When orthorhombic Au4Mg7Pt23 in Cmmm, orthorhombic is calculated with r²SCAN, the net magnetization is 0.00 Bohr magnetons per atom.
We ran r²SCAN+U on orthorhombic Cs2CrO4 (cesium chromate) in Pnma, orthorhombic and found that its B0 is 25 GPa.
When CuMn2AlO6 in C2/c is calculated with r²SCAN+U, the shear modulus G is 51 GPa and the elastic modulus (E) is 132 GPa.
We ran r²SCAN+rVV10 on rhombohedral CSeTh2 in R-3m, rhombohedral and found that its shear modulus G is 64 GPa and its elastic modulus (E) is 164 GPa.
We ran r²SCAN on hexagonal ErHfN2 in P63/mmc, hexagonal (remark: 4f moments left out; the magnetic order is undecided) and found that its maximum local magnetic moment is 0.06 μ_B, its μ0M is 0.05 T and its unsigned degree of spin polarisation at EF is 22 %.
When rhombohedral BaGe6 in R-3m, rhombohedral is calculated with r²SCAN+rVV10, the volume per atom is 24.8 Å³ per atom. When BaGe6 (Cmcm) is measured, the volume is 22.73 Å³/atom (293 K, diffraction).
When CuCrO4 in Pnma is calculated with r²SCAN+U+rVV10, the B0 is 65 GPa.
We ran r²SCAN+rVV10 on La4InTe3 in Pm-3m and found that its theoretical band gap Eg is 0.00 eV.
We ran r²SCAN on the (100) surface of SrZn12 in I4/mmm and found that its γ_surf is 0.92 J m⁻².
When hexagonal In (indium) in P-6m2, hexagonal is calculated with r²SCAN+rVV10, the volumetric mass density is 7.29 g/cm3, the energy relative to competing phases is 19 meV per atom, the cohesive energy (E_coh) is 2.63 eV atom⁻¹ and the total density of states (TDOS) at EF is 0.42 per eV per atom. When In (distorted ccp, I4/mmm) is measured, the density is 7.31 g/cm³. When In (tetragonal, I4/mmm) is measured, the cohesive energy is 2.52 eV per atom.
When orthorhombic AuO3V in Cmcm, orthorhombic is calculated with the study of doping limits (r²SCAN+rVV10, against HSE06's band edges), the p-type pinning level E_pin − E_VBM is -0.56 eV and the n-type doping limit below the conduction band minimum is 0.78 eV.
When trigonal As2HfK2O8 in P-3, trigonal is calculated with r²SCAN, the volume per atom is 17.1 Å³ per atom.
We ran r²SCAN on orthorhombic CMoV in Pca21, orthorhombic and found that its volumetric mass density is 7.59 g/cm3, its cohesive energy (E_coh) is 6.36 eV atom⁻¹ and its total density of states (TDOS) at EF is 0.521 per eV per atom.
We ran r²SCAN+rVV10 on the monoclinic AlCs2GaTe4 (010) surface in C2, monoclinic (remark: about 0.4 eV less on a face of like energy) and found that its electron affinity (semilocal DFT) is 2.61 eV and its depth of the valence band maximum below the vacuum level in semilocal DFT is 4.54 eV.
We ran r²SCAN on rhombohedral Hf4Mg3N8 in R-3m, rhombohedral (remark: the magnetic order is undecided) and found that its maximum local magnetic moment is 0.22 μ_B, its μ0M is 0.00 T, its unsigned degree of spin polarisation at EF is 0.00 % and its energy advantage of parallel spin alignment over the best alternative arrangement is -1 meV per magnetic atom.
When Ba4Al6O12(O2) in Fmm2 is calculated with r²SCAN, the volumetric mass density is 3.72 g/cm3, the energy relative to competing phases is 22 meV per atom and the cohesive energy (E_coh) is 6.04 eV atom⁻¹.
We ran r²SCAN on Cu4Te2SeF in I-42m and found that its ΔHf is -0.34 eV atom⁻¹.
We ran the study of adsorption in HSE06 (starting from r²SCAN's structures) on the (11-20) surface of ZnBeTe2 in R3m (slab: large) and found that its adsorption energy E_ads of CO calculated with the HSE06 hybrid functional is -0.69 eV.
We ran r²SCAN+rVV10 on hexagonal OSnSr3 in P63/mmc, hexagonal and found that its volumetric mass density is 4.85 g/cm3, its energy relative to competing phases is 15 meV per atom and its cohesive energy (E_coh) is 4.14 eV atom⁻¹. In experiments on OSnSr3 (perovskite type, Pm-3m), the density is 4.78 g/cm³.
When monoclinic CaMgPbTe3 in C2/m, monoclinic is calculated with r²SCAN, the volume per atom is 31.3 Å³ per atom.
We ran r²SCAN+rVV10 on the orthorhombic Al3GaN4 (010) surface in Pmn21, orthorhombic and found that its E_vac − E_VBM is 5.93 eV.
When BaTa9Nb4Bi2 in P4/nmm (no spin) is calculated with r²SCAN, the volume per atom is 22.7 Å³ per atom.
We ran r²SCAN on NiAlGe in F-43m and found that its ΔHf is -0.42 eV atom⁻¹.
When the (01-12) surface of ZnSnF6 in R-3 is calculated with r²SCAN+rVV10, the E_vac − E_VBM is 10.27 eV.